| crystal | space group | theory | volume [Å³ per atom] | measured |
|---|---|---|---|---|
| hexagonal EuGaSn | P6$_{3}$/mmc | r2SCAN meta-GGA | 26.8 | volume 26.69 Å³/atom (292 K, diffraction) |
| cubic InLi$_{2}$Pt | F-43m | r2SCAN meta-GGA | 15.8 | - |